DFT results

r2SCAN+rVV10 predicts that In₃AlSb₃As (No. 160) has a theoretical band gap of 0.19 eV.
HSE06 gives SrMn₂As₂ (No. 164) (remark: not the ground state) a theoretical band gap of 0.00 eV.
LDA predicts that Hf₂Ti₃CN₄ (No. 12) (+3% biaxial strain in the (100) plane) has a theoretical band gap of 0.00 eV.
HSE06@PBE predicts that MgZn3S4 (P3m1) (-2.4% uniaxial strain along [0001]) has a theoretical band gap of 3.60 eV. As measured, Zn0.75Mg0.25S (alloy, P63mc) has a band gap of 3.95 eV (film, 300 K, optical transmission).
PBEsol predicts that Cu2ZrBi2 (P-3m1) has a theoretical band gap of 0.00 eV.
GW (G0W0@PBE) predicts that ordered AlP₀.₅As₀.₅ (No. 160) (-0.5% uniaxial strain along [1-100]) has a theoretical band gap of 2.00 eV.
PBE predicts that Fe3Co2Ni (P2/m) (-1% biaxial strain in the (100) plane) has a theoretical band gap of 0.00 eV.
vdW-DF-cx gives LaLiOS (No. 129) a theoretical band gap of 3.16 eV.
PBE+D3 predicts that ordered Ge₀.₅Si₀.₅O₂ (No. 69) (at 3 GPa) has a theoretical band gap of 3.79 eV.
HSE06@PBE gives Li₂SnN₂ (No. 164) (+1% uniaxial strain along [0001]) a theoretical band gap of 3.06 eV.
PBEsol+D3(BJ) predicts that InGaAsSb (No. 25) (+3% biaxial strain in the (001) plane) has a theoretical band gap of 0.00 eV.
optB88-vdW predicts that GaAl₂BAs₄ (No. 8) (at 3 GPa) has a theoretical band gap of 0.00 eV.
r2SCAN gives Sn₂Ge₂SeTe₃ (No. 8) (-1.6% uniaxial strain along [001]) a theoretical band gap of 0.52 eV.
r2SCAN+rVV10 gives InGa₅Te₆ (No. 8) a theoretical band gap of 0.57 eV.
HSE06 predicts that orthorhombic perovskite BaTiO₃ (at 2.5 GPa) has a theoretical band gap of 3.44 eV. As measured, BaTiO3 (tetragonal, P4mm) at ambient pressure has a band gap of 3.2 eV.
HSE06@PBE predicts that Mg₄SSeTe₂ (No. 111) (+1% biaxial strain in the (001) plane, other dimensions held) has a theoretical band gap of 2.55 eV.